Computed values

We ran PBE0 on dolerophanite (Cu2O(SO4)) (remark: in its own antiferromagnetic order) and found that its net magnetic moment μ is 0.00 μ_B/atom. Measurements on CuS0.5O2.5 (alloy, C2/m) find a saturation moment per atom of 0.0575 μB (along b, 1.5 K, neutron diffraction).